DFT results

Formula, Space group, System, Functional, Calculated band gap [eV], observed
Ir2PdSi2, "P4/mbm, no. 127", constrained to the Co2PdSi2 lattice, rMS-RPBEl, 0.00, -
BaMoW2Se3, "P21/m, no. 11", -, DFT-HSE06, 0.00, -
WMo3S6Se2, "Imm2, no. 44", strained +3.6% in shear between [001] and [100], DFT-HSE06, 1.18, -
Zr2PdNiCu2In2, P-4m2, -, AM05, 0.00, -
ZrSnSe2Te2, P2/m, -, rVV10, 0.00, -
In3GaSb4, "I-42m, no. 121", +1% uniaxial strain parallel to [110], DFT-HSE06, 0.26, -
C6H12N2PdS4, "P-1, no. 2", 1.5 GPa, DD-r²SCANH, 4.28, -
Y2TeS, "R3m, no. 160", -, DFT (LDA), 0.00, -
Si5GeSn4, "R3m, no. 160", -, DFT-r2SCAN, 0.00, -
CuAgAs2O4, "P1, no. 1", -, GW (G0W0@PBEsol), 3.20, -
NaFeH3, "P63/mmc, no. 194", ↑↑↓↓, r²SCAN+SOC, 0.00, -
β-mercuric sulfide, "F-43m, no. 216", -, DFT-HSE06, 0.41, "HgS (F-43m): optical gap = 0.54 eV (film, absorption edge from transmission and reflection)"
LaScO2Se, "Cmcm, no. 63", +1.2% uniaxial strain parallel to [100], HSEsol, 3.01, -
Nb15Co, "Cmmm, no. 65", +0.8% uniaxial strain parallel to [010], DFT-HSE06, 0.00, -
Mn2Co4AlSn, "R-3m, no. 166", constrained to the Mn2Co4AlGe lattice, DFT-HSE06, 0.00, -
BaAu2Al2, "I4/mmm, no. 139", 0.5 GPa, MS2, 0.00, -
Ti3Pt4Bi4, "I-42m, no. 121", +2% biaxial strain parallel to (100), SCAN0, 1.54, -
Ga4NPAs2, P3m1, at 2 GPa, DFT (LDA), 0.00, -
CdGa3, "Cmmm, no. 65", "uniaxial ε_[010] = +2%, ε⊥ = 0", BEEF-vdW, 0.00, -
TaNbO, P4mm, -, N12-SX, 0.00, -
BaSrLaTaO6, "Cm, no. 8", +1.5% uniaxial strain parallel to [001], TM, 3.74, -
UZn2Ge2, I4/mmm, -, DFT-PBEsol, 0.00, -
Rb2BaZn2S4, "P-1, no. 2", -, DFT-HSE06, 3.07, -
Li2TeF6, "P-31m, no. 162", "ordered, space group P-31m, 67% unlike pairs", WC, 4.20, -
lanthanum trifluoride, "P63/mmc, no. 194", -, DFT-r2SCAN, 6.87, "LaF3 (P-3c1): optical gap = 10.1 eV (295 K, synchrotron VUV absorption edge)"
CuBSSe, "Cc, no. 9", -0.8% biaxial strain parallel to (100), sX-LDA, 2.36, -
CdHg3ZnSe5, "Imm2, no. 44", -, PBE0, 1.06, -
MgIn2Se2Te2, "C2, no. 5", -1.2% biaxial strain parallel to (001), GW (G0W0@HSE06), 2.30, -
FrCsAu6Se4, "C2/m, no. 12", +1.6% biaxial strain parallel to (010), DFT-HSE06, 2.93, -
Pb2NbTaO6, "P4/mmm, no. 123", -, DFT-PBEsol, 0.00, -
C18H12N2Se2, "P-1, no. 2", 2 GPa, r²SCAN+D3(BJ), 0.00, -
CePd2Al3In5, "Cm, no. 8", -3% biaxial strain parallel to (100), DFT-r2SCAN, 0.00, -